K1 Pt1 Rb1 Te2 (space group Imm2) was studied in r2SCAN+rVV10 (remark: doubtful), where its hole mass (harmonic mean over directions) equals 1.566 m_e. Cd substituting for Cu in Cu3N (space group Pm-3m) (1 in 24) was studied in optB86b-vdW (remark: doubtful: it includes the strain energy of another functional's geometry), where its substitution energy equals 0.3 eV. The (0 0 1) facet of ytterbium dodecaboride (YbB12) (space group Fm-3m) (7.5 Å slab) was studied in HSE06 (remark: 4f levels left out), where its calculated band gap equals 0.0 eV. Measurements on bulk YbB12 (face-centered cubic, Fm-3m) find a band gap of 0.02 eV (single crystal, Arrhenius fit of Hall resistivity). Within PBEsol, a neutral silicon-site vacancy (next to 2 Ge, 2 Mo, 6 Ru and 4 Si) in Ge2 Mo2 Ru3 Si3 (space group P2/m) (30-atom supercell) is found to have a density of states within about 0.4 eV of the Fermi level of 0.552 states/eV per atom. A neutral sulfur-site vacancy in In2 S1 Se3 Zn1 (space group P1) (35-atom supercell, elemental reference states) was studied in SOGGA (remark: doubtful: it includes the strain energy of another functional's geometry), where its defect formation energy equals 2.1 eV. Within r2SCAN, the (11-20) surface of InGa4NAs4 (space group R3m) (7.8 Å film) is found to have an ionization potential of 5.3 eV. Within r2SCAN, a neutral lanthanum-site vacancy (next to 2 Pd and 1 Pt) in La8 Pd5 Pt1 (space group I-4) (28-atom supercell) is found to have a mean outward shift of the defect site's first shell of neighbours of 0.350 Å and a largest shift of a host atom of 1.398 Å. Within r2SCAN+D3(BJ), the (1 1 0) facet of cadmium germanium nitride (CdGeN2) (space group I-42d) (8.6 Å slab) is found to have an ionization potential of 5.7 eV. Ir3 V2 Zn1 (space group P4/mmm) was studied in r2SCAN+SOC, where its density of states within about 0.2 eV of the Fermi level equals 0.882 states/eV per atom. Within r2SCAN, the (11-20) facet of Al2 Ba1 Ge2 La1 (space group P-3m1) (8.6 Å slab) is found to have a mean distance to the nearest neighbour of 2.805 Å, a distance between the film's outermost nuclei of 7.208 Å and a shortest distance between two atoms of 2.463 Å. In1 Mg1 Zn2 (space group P-1) was studied in r2SCAN, where its lattice constant a equals 3.250 Å, its lattice constant b equals 4.814 Å, its lattice constant c equals 5.210 Å, its density equals 5.926 g/cm³, its mean distance to the nearest neighbour equals 2.770 Å and its mean distance from In to its 12 nearest neighbours equals 3.037 Å. Within M06, a neutral Hg-on-Mg antisite in MgCd2HgTe4 (space group I-42m) (40-atom cell) is found to have a calculated widest gap near the Fermi level of 1.956 eV and a calculated gap between filled and empty levels of 1.956 eV. A neutral arsenic-site vacancy (site 1 of 2) in As2 Ga5 Sb3 (space group Cm) (30-atom supercell, elemental reference states) was studied in r2SCAN+D3(BJ)-ATM (remark: doubtful: a label or description may not fit the structure that was computed), where its defect formation energy equals 3.4 eV. Within HSE06, a sheet of In1 Sn1 Te1 is found to have a calculated widest gap near the Fermi level of 0.817 eV and a calculated gap between filled and empty levels of 0.817 eV. The (0 1 0) facet of B1 Ga1 In1 P3 (space group Cm) (9.1 Å slab) was studied in HSE06, where its electron affinity equals 4.0 eV. Within r2SCAN, Ga2 Se1 Si1 (space group I-42d) is found to have a calculated band gap of 1.4 eV. Within PBEsol, B1 Co1 N1 Sc1 (space group P4/nmm) is found to have a density of states within about 0.4 eV of the Fermi level of 0.364 states/eV per atom. The (1 0 0) facet of Mn1 W4 (space group I4/m) (3.4 Å slab) was studied in r2SCAN, where its surface energy equals 3.2 J/m². A (0001) film of Ag4 Cu1 (roughly 11 Å in thickness, a {111} face of the cubic parent, outermost silver substituted with lithium) was studied in LDA, where its density of states within about 0.2 eV of the Fermi level equals 0.387 states/eV per atom. Ruthenium on the iridium site in Al1 Ca2 Ga1 Ir2 (space group C2/c) (1/8 substitution) was studied in optPBE-vdW, where its density of states within about 0.4 eV of the Fermi level equals 0.419 states/eV per atom. Within WC, the (1 0 0) facet of β-TaNO (space group P21/c) (4.9 Å slab) is found to have an electron affinity of 5.3 eV. Within LDA, Zr7C2N5 (space group C2/m) is found to have a density of states within about 0.4 eV of the Fermi level of 0.278 states/eV per atom. Within PBEsol+DMFT, C4 Ta4 Ti1 (space group I4/m) is found to have a calculated band gap of 0.0 eV. A neutral Zr-on-Sn antisite in Zr6MnSn2 (space group P-62m) (27-atom cell) was studied in LDA, where its density of states within about 0.4 eV of the Fermi level equals 1.102 states/eV per atom. Within PBEsol, the (1 1 0) facet of L21 ScPd2In (9.2 Å slab) is found to have a density of states within about 0.2 eV of the Fermi level of 0.493 states/eV per atom. Within HSE06+D3(BJ), a sheet of Ag1 C1 F3 O3 S1 (space group R-3) (1 ML) is found to have a calculated smallest direct gap of 5.395 eV. Cu1 Ga1 La1 (space group P31m) was studied in N12, where its density of states within about 0.4 eV of the Fermi level equals 0.648 states/eV per atom. Within r2SCAN+rVV10, the (1 1 0) facet of Al1 F6 Na1 Tl2 (space group Fm-3m) (5.9 Å slab) is found to have an ionization potential of 7.1 eV. Mo1 Pt3 (space group P63/mmc) was studied in r2SCAN, where its volume equals 15 Å³ per atom. Within HSE12s, a neutral phosphorus-on-aluminum antisite (site 2 of 3) in Al3 In4 P7 (space group R3m) (42-atom supercell) is found to have a calculated widest gap near the Fermi level of 0.747 eV and a calculated gap between filled and empty levels of 0.747 eV. Within PBEsol, Al2 Fe1 Sc1 (space group P4/mmm) is found to have a density of states within about 0.4 eV of the Fermi level of 0.931 states/eV per atom, a spin polarisation near the Fermi level of 8.09 % and a largest spin moment on one atom of 0.244 μB. The (11-20) facet of Ba1 Be1 H1 P1 (space group P3m1) (17.9 Å slab) was studied in r2SCAN, where its ionization potential equals 3.8 eV.